crystal, symmetry, case, theory, remark, result, experiment
Ta2WCu, -, "(110) thin film, about 9 Å thick, with Ag for the outermost Cu", r2SCAN, -, density of states N(E) averaged over approximately E_F ± 0.2 eV 0.793 states/eV per atom, -
MgYPt2, -, "(110) film, about 7 Å thick", r2SCAN, doubtful, density of states N(E) averaged over approximately E_F ± 0.2 eV 0.283 states/eV per atom, -
W2RuNi2Si4(11-20) surface, "P3m1, trigonal", 5.9 Å film, HISS, -, density of states N(E) averaged over approximately E_F ± 0.2 eV 0.308 states/eV per atom, -
Mg2IrZn2(001) surface, "C2/c, monoclinic", 13.2 Å film, rMS-RPBEl, -, density of states N(E) averaged over approximately E_F ± 0.2 eV 0.258 states/eV per atom, -
CuClI, P-1, -, LDA, -, density of states N(E) averaged over approximately E_F ± 0.2 eV 0.591 states/eV per atom, -
GeSiC, "I41md, tetragonal", -, LDA, -, density of states N(E) averaged over approximately E_F ± 0.2 eV 0.136 states/eV per atom, -
Sc3Rh2Ag, P4/mmm, "(110) surface, 4.5 Å film", HSE06, doubtful, density of states N(E) averaged over approximately E_F ± 0.2 eV 0.618 states/eV per atom, -
MgTaGe, P4/nmm, -, HSE12s, -, density of states N(E) averaged over approximately E_F ± 0.2 eV 0.328 states/eV per atom, -
Sc3NiZn2(110) surface, "P4/mmm, tetragonal", 4.6 Å film, HISS, -, density of states N(E) averaged over approximately E_F ± 0.2 eV 0.801 states/eV per atom, -
FeCoNi4, Pmm2, -, SOGGA, -, density of states N(E) averaged over approximately E_F ± 0.2 eV 1.074 states/eV per atom; spin polarization near the Fermi level -69.13 %; largest single-site spin moment (m_max) 2.671 Bohr magnetons, -
CaZrP2(11-20) surface, "R3m, rhombohedral", 9.4 Å film, PBEsol, -, density of states N(E) averaged over approximately E_F ± 0.2 eV 0.262 states/eV per atom, -
TaMoSi, P-62m, "(10-10) surface, 6.0 Å film", r2SCAN, -, density of states N(E) averaged over approximately E_F ± 0.2 eV 0.608 states/eV per atom, -
Pd3NiSe8, "C2/m, monoclinic", "free-standing 2D crystal, 2 layers", rVV10, -, density of states N(E) averaged over approximately E_F ± 0.2 eV 0.486 states/eV per atom, -
PdTl2(101) surface, "I4/mcm, tetragonal", 8.7 Å film, HSE06, -, density of states N(E) averaged over approximately E_F ± 0.2 eV 0.444 states/eV per atom, -
Fe2Pd6Cu, "Fmmm, orthorhombic", -, PBEsol, -, density of states N(E) averaged over approximately E_F ± 0.2 eV 0.833 states/eV per atom; spin polarization near the Fermi level -63.23 %; G_VRH 61.94 GPa; E_Hill 167.4 GPa; largest single-site spin moment (m_max) 3.214 Bohr magnetons; ν_VRH 0.352, -
YbAl2Ge2, P-3m1, -, WC, -, density of states N(E) averaged over approximately E_F ± 0.2 eV 1.167 states/eV per atom, -
La2Sc3, "R-3m, rhombohedral", -, HSEsol, -, density of states N(E) averaged over approximately E_F ± 0.2 eV 0.883 states/eV per atom, -
Nb2Ru(001) surface, "I4/mmm, tetragonal", 9.6 Å film, r2SCAN, -, density of states N(E) averaged over approximately E_F ± 0.2 eV 1.465 states/eV per atom, -
Hf4C2SbAs(11-20) surface, "P-6m2, hexagonal", 5.1 Å film, r2SCAN, -, density of states N(E) averaged over approximately E_F ± 0.2 eV 0.318 states/eV per atom, -
Ba2MgAu, -, "(110) thin film, about 8 Å thick (on the ordered crystal's own axes), with Ag for the outermost Au", rev-vdW-DF2, -, density of states N(E) averaged over approximately E_F ± 0.2 eV 1.138 states/eV per atom, -
HfMoN(110) surface, "P4/nmm, tetragonal", 9.0 Å film, r2SCAN, -, density of states N(E) averaged over approximately E_F ± 0.2 eV 0.310 states/eV per atom, -
Fe5CoNi4(110) surface, "P4/mmm, tetragonal", 7.0 Å film, r2SCAN+rVV10, -, density of states N(E) averaged over approximately E_F ± 0.2 eV 0.898 states/eV per atom; spin polarization near the Fermi level -62.23 %; largest single-site spin moment (m_max) 3.235 Bohr magnetons, -
Pt3Ge2Si2, "C2/m, monoclinic", -, r2SCAN+SOC, -, density of states N(E) averaged over approximately E_F ± 0.2 eV 0.269 states/eV per atom, -
ordered Mg0.2Zn0.8Zr(101) surface, "P4/mmm, tetragonal", 9.7 Å film, r2SCAN+SOC, -, density of states N(E) averaged over approximately E_F ± 0.2 eV 0.930 states/eV per atom, -
ScNi2P2(100) surface, "I4/mmm, tetragonal", 5.6 Å film, r2SCAN+rVV10, -, density of states N(E) averaged over approximately E_F ± 0.2 eV 0.634 states/eV per atom, -
BaNd2CoO5, "Immm, orthorhombic", -, OFR2, -, density of states N(E) averaged over approximately E_F ± 0.2 eV 1.057 states/eV per atom; spin polarization near the Fermi level 85.63 %; largest single-site spin moment (m_max) 2.383 Bohr magnetons, "ordered moment = 3.08 μB (for Co, 1.5 K, neutron powder diffraction)"
CrSi(001) surface, "P4/nmm, tetragonal", 10.3 Å film, r2SCAN, -, density of states N(E) averaged over approximately E_F ± 0.2 eV 0.537 states/eV per atom; spin polarization near the Fermi level 17.99 %; largest single-site spin moment (m_max) 2.927 Bohr magnetons, -
TiPtPdAu, "I-4m2, tetragonal", -, LDA, -, density of states N(E) averaged over approximately E_F ± 0.2 eV 0.413 states/eV per atom; average electron speed at the Fermi level 4.602 10⁵ m/s, -
WPt3, "P63/mmc, hexagonal", -, OFR2, -, density of states N(E) averaged over approximately E_F ± 0.2 eV 0.587 states/eV per atom, -
TaSiP, -, "(100) film, about 8 Å thick (on the ordered crystal's own axes), with V for the outermost Ta", PBEsol, -, density of states N(E) averaged over approximately E_F ± 0.2 eV 0.519 states/eV per atom; spin polarization near the Fermi level -8.51 %; largest single-site spin moment (m_max) 0.398 Bohr magnetons, -
La4Cu2O(100) surface, "I4/mmm, tetragonal", 12.3 Å film, r2SCAN, -, density of states N(E) averaged over approximately E_F ± 0.2 eV 0.909 states/eV per atom, -
Rh4Ni, "Immm, orthorhombic", -, r2SCAN+SOC, -, density of states N(E) averaged over approximately E_F ± 0.2 eV 1.422 states/eV per atom, -